MnAu2 (I4/mmm), (001) surface, 13.0 Å film
functional: LDA
magnetic moment: 1.35 μB per atom

Ta3Mn3Sn2 (P-6m2)
functional: GGA-PBE
magnetic moment: 0.61 μB per atom

dicobalt germanide(010) slab (Pnma, #62), slab thickness = 7.6 Å
functional: GGA-PBEsol
magnetic moment: 0.61 μB per atom

iron palladium (R$\bar{3}$m, #166)
functional: LDA
magnetic moment: 1.58 μB per atom
measured: Fe0.5Pd0.5 (alloy, Fm-3m): saturation moment per atom = 1.586 μB

L10 MnGa (P4/mmm), (101) surface, 8.7 Å film
functional: GGA-PBEsol
magnetic moment: 1.44 μB per atom

hcp nickel(0001) slab (P6$_{3}$/mmc, #194), slab thickness = 16.3 Å
functional: GGA-PBE
magnetic moment: 0.63 μB per atom

VTiO$_{4}$ (Cmmm, #65)
functional: r²SCAN+D3(BJ)-ATM
magnetic moment: 0.17 μB per atom

Ni$_{2}$CoFe(110) slab (P4mm, #99), slab thickness = 3.5 Å
functional: GGA-PBEsol
magnetic moment: 1.52 μB per atom

Al$_{2}$TiLa$_{3}$O$_{9}$ (P$\bar{3}$m1, #164)
functional: GGA-PBE
magnetic moment: 0.06 μB per atom

PtNi(11$\bar{2}$0) slab (P$\bar{6}$m2, #187), slab thickness = 8.2 Å
functional: GGA-PBE
magnetic moment: 0.61 μB per atom

Ni$_{8}$PdPtCoFe (Pm, #6)
functional: GGA-PBE
magnetic moment: 0.87 μB per atom

NiFe$_{3}$B$_{2}$(110) slab (Fmm2, #42), slab thickness = 5.4 Å
functional: GGA-PBEsol
magnetic moment: 1.09 μB per atom

CrTiN$_{2}$(110) slab (P4/mmm, #123), slab thickness = 6.2 Å
functional: GGA-PBEsol
magnetic moment: 0.70 μB per atom

fcc cobalt metal(110) slab, slab thickness = 3.7 Å
functional: GGA-PBEsol
magnetic moment: 1.78 μB per atom

NiCoFe (P3m1, #156)
functional: GGA-PBE
magnetic moment: 1.61 μB per atom
measured: Fe0.3333Co0.3333Ni0.3333 (alloy, Fm-3m): saturation moment per atom = 1.7 μB (5 K, SQUID magnetometry)

CrTi$_{2}$N$_{3}$ (Immm, #71)
functional: GGA-PBEsol
magnetic moment: 0.33 μB per atom